{"compound": "AgCuHgZnBr6", "space_group": "C2", "method": "r2SCAN+rVV10", "calculated minimum direct energy gap [eV]": 1.07}
{"compound": "I1 Na1", "space_group": "P63/mmc, hexagonal", "method": "DFT-HSE06", "calculated minimum direct energy gap [eV]": 4.60, "expt.": "I1 Na1 (Fm-3m): band gap = 6.0 eV"}
{"compound": "dittmarite-type KMgPO4·H2O", "method": "DFT-HSE06", "calculated minimum direct energy gap [eV]": 6.97}
{"compound": "Sr3Cd3Sb4", "space_group": "I-43d", "method": "DFT-HSE06", "calculated minimum direct energy gap [eV]": 1.13}
{"compound": "Au1 Cu1 Si1 Te4 Zn1", "space_group": "I-4, tetragonal", "method": "DFT-HSE06", "calculated minimum direct energy gap [eV]": 1.15}
{"compound": "Be1 S2 Zn1", "space_group": "R3m, rhombohedral", "method": "DFT-HSE06", "calculated minimum direct energy gap [eV]": 4.53}
{"compound": "F1 Nd1 O1", "space_group": "Pnma, orthorhombic", "method": "DFT-HSE06", "remark": "4f levels left out", "calculated minimum direct energy gap [eV]": 6.66}
{"compound": "ZnSb2O4", "space_group": "P42/mbc", "method": "DFT-HSE06", "calculated minimum direct energy gap [eV]": 3.68}
{"compound": "RbNbO3", "space_group": "P4mm", "method": "DFT-HSE06", "calculated minimum direct energy gap [eV]": 3.75, "calculated band-gap energy (incl. SOC) [eV]": 2.87}
{"compound": "Nb2 O6 Sn1", "space_group": "Pbcn, orthorhombic", "method": "DFT-HSE06", "calculated minimum direct energy gap [eV]": 3.07, "calculated band-gap energy (incl. SOC) [eV]": 3.05, "expt.": "Nb2 O6 Sn1 (C2/c): band gap = 2.4 eV"}
{"compound": "BaSn2Sb2", "space_group": "R-3m", "method": "DFT-HSE06", "calculated minimum direct energy gap [eV]": 0.09}
{"compound": "Al3 As4 In1", "space_group": "P-43m, cubic", "method": "DFT-HSE06", "calculated minimum direct energy gap [eV]": 2.18, "calculated band-gap energy (incl. SOC) [eV]": 2.06, "density [g/cm3]": 4.26, "formation energy ΔEcp relative to the most competing phases [meV per atom]": 12}
{"compound": "Sc2Ge2Se5", "space_group": "P-3m1", "method": "r2SCAN+rVV10", "calculated minimum direct energy gap [eV]": 0.94}
{"compound": "TlSn2Br5", "space_group": "I4/mcm", "method": "DFT-HSE06", "calculated minimum direct energy gap [eV]": 3.20}
{"compound": "cinnabar-type HgTe", "method": "DFT-HSE06", "calculated minimum direct energy gap [eV]": 1.44, "expt.": "HgTe (F-43m): band gap = 0 eV (a semimetal, at an unstated temperature)"}
{"compound": "Ni1 O3 Pt1", "space_group": "R3c, rhombohedral", "method": "DFT-HSE06", "calculated minimum direct energy gap [eV]": 2.67, "density [g/cm3]": 9.74, "formation energy ΔEcp relative to the most competing phases [meV per atom]": 29}
{"compound": "O1 Si3 Y1", "space_group": "P-3m1, trigonal", "method": "DFT-HSE06", "calculated minimum direct energy gap [eV]": 1.95}
{"compound": "P1 Si1", "space_group": "P63/mmc, hexagonal", "method": "HSE06+D3", "calculated minimum direct energy gap [eV]": 2.24, "density [g/cm3]": 2.54, "formation energy ΔEcp relative to the most competing phases [meV per atom]": 40, "expt.": "P1 Si1 (Cmc21): band gap = 1.71 eV, density = 2.4 g/cm³ (powder)"}
{"compound": "As1 Li1 O3", "space_group": "R3c, rhombohedral", "method": "DFT-HSE06", "calculated minimum direct energy gap [eV]": 3.43, "calculated band-gap energy (incl. SOC) [eV]": 3.33}
{"compound": "Ga1 In1 Rb2 Te4", "space_group": "I-42m, tetragonal", "method": "DFT-HSE06", "calculated minimum direct energy gap [eV]": 2.00}
{"compound": "Cd1 O4 Sc2", "space_group": "Pnma, orthorhombic", "method": "DFT-r2SCAN", "calculated minimum direct energy gap [eV]": 3.36}
{"compound": "Cs3 Nd1 O6 Sb2", "space_group": "P-3m1, trigonal", "method": "DFT-HSE06", "remark": "4f levels left out", "calculated minimum direct energy gap [eV]": 3.95, "calculated band-gap energy (incl. SOC) [eV]": 3.89}
{"compound": "As1 Gd3 O3", "space_group": "C2/m, monoclinic", "method": "DFT-HSE06", "calculated minimum direct energy gap [eV]": 1.90}
{"compound": "4H-GaN", "space_group": "P63mc", "method": "DFT-HSE06", "calculated minimum direct energy gap [eV]": 3.10, "calculated band-gap energy (incl. SOC) [eV]": 3.09, "density [g/cm3]": 6.11, "formation energy ΔEcp relative to the most competing phases [meV per atom]": -550, "expt.": "GaN (wurtzite, P63mc): band gap = 3.5 eV (300 K), band gap = 3.39 eV (298 K); GaN (zincblende, wurtzite): density = 6.1 g/cm³ (300 K)"}